Q: What does GGA-PBEsol give for O3-LiCrO2 (alternating spin-up and spin-down (11-20) planes)?
A: The largest spin moment on one atom is 2.233 μB and the energy relative to the ferromagnetic start is -131.9 meV per Cr atom.
When LiCrO2 (R-3m) is measured, the ordered moment is 2.68 μB (for Cr, neutron diffraction).

Task: estimate the GGA-PBEsol result for YSnGe [P63/mmc].
Answer: volume 24.0 Å³/atom

Q: What does LDA give for YSc2Pd3 [P4/mmm]?
A: The density of states within about 0.2 eV of the Fermi level is 0.693 states/eV per atom.

Task: estimate the GGA-PBEsol result for Cs2NaSmCl6 [Fm-3m].
Answer: density of states within about 0.2 eV of the Fermi level 1.118 states/eV per atom, spin polarisation near the Fermi level 100 % and largest spin moment on one atom 5.045 μB

Q: What does r2SCAN-L give for HfMo2S8 [C2/m] (remark: doubtful: it includes the strain energy of another functional's geometry)?
A: The formation energy is -0.66 eV/atom.

Task: estimate the r²SCAN result for Ag3HfF7 [Cm] (+1.2% uniaxial deformation along [100]).
Answer: volume 14.3 Å³/atom

Q: What does GGA-PBEsol give for Co2Cu2Ni [P-1] (P-1 chemical order, 61% hetero-pairs)?
A: The energy relative to the C2/m order is -3.117 meV/atom, the Poisson's ratio (Hill average) is 0.310, the longitudinal speed of sound in a polycrystal is 5.877 km/s, the transverse speed of sound in a polycrystal is 3.084 km/s and the elastic Debye temperature is 465.1 K.

Task: estimate the LDA result for PbMn2F6 [P-31m].
Answer: net magnetic moment 1.11 μB/atom